First-principles data

Crystal & Symmetry & Case & Functional & Remark & Result & measured \\
\hline
HfZr2S2Se4 & P3m1 & - & r2SCAN+D3(BJ) & - & hole mass (harmonic mean over directions) 0.291 m_e & - \\
CuO (copper oxide) & P42/mmc & - & DFT-r2SCAN & - & volume 10.7 Å³ per atom & CuO (C2/c): volume = 10.13 Å³/atom (diffraction) \\
ZrRu6P4 (zirconium ruthenium phosphide) & P-6m2 & - & AM05 & - & energy of formation -0.81 eV per atom & - \\
Mg2V2O7 (magnesium vanadium oxide) & C2/m & -0.5% biaxial strain in the (100) plane & DFT-r2SCAN & - & longest distance from Mg to its first shell of neighbours 2.190 Å; strain normal to the (100) plane 0.590 % & - \\
K2CdF6 (potassium cadmium fluoride) & Fm-3m & on the lattice of Rb2CdF6 & DFT (LDA) & - & lowest optical phonon at the zone centre (negative if imaginary) 41.78 cm⁻¹ & - \\
chalcopyrite CdSiAs2 & I-42d & - & DFT-PBEsol & - & shear modulus (Hill average) 32.22 GPa; Young's modulus (Hill average) 83.39 GPa; elastic constant C11 100.6 GPa; elastic constant C12 50.95 GPa; elastic constant C13 54.45 GPa; elastic constant C33 86.90 GPa & - \\
Mg2CuInSe4 (magnesium copper indium selenide) & I-42m & - & DFT-HSE06 & - & theoretical band gap 1.87 eV & - \\
intermetallic CaLaPdZn2 & Imm2 & +2.4% biaxial strain in the (100) plane, other dimensions held & DFT-HSE06 & - & density of states within about 0.2 eV of the Fermi level 0.629 states/eV per atom; energy relative to the unstrained cell 9.031 meV/atom; mean in-plane stress, positive in tension 2.428 GPa & - \\
intermetallic Lu2Co2Al & Immm & - & DFT-r2SCAN & - & volume 17.1 Å³ per atom & - \\
SrCu2Se2 & P-3m1 & - & HISS+SOC & without LO-TO splitting & top optical phonon 185 cm⁻¹ & - \\
TlCoCl3 (thallium cobalt chloride) & P63/mmc & -1.6% biaxial strain in the (10-10) plane & DFT-PBEsol & - & volume 22.2 Å³ per atom & - \\
CsSbTe2 & R-3m & - & DFT-r2SCAN & - & theoretical band gap 0.90 eV & - \\
CsCaCuSe2 (cesium calcium copper selenide) & Cmme & - & PET-OMat-S (machine-learned potential) & without LO-TO splitting & top optical phonon 303 cm⁻¹ & - \\
intermetallic AuAg2In & I4/mmm & - & r2SCAN+D3(BJ)-ATM & - & density of states within about 0.2 eV of the Fermi level 0.275 states/eV per atom; mean Fermi velocity 12.04 10⁵ m/s & - \\
LiLuOS & P4/nmm & on the lattice of LiLaOS & HSEsol & - & theoretical band gap 3.47 eV & - \\
TiSTe & P-6m2 & at 4.5 GPa & rVV10 & - & volume 21.4 Å³ per atom & - \\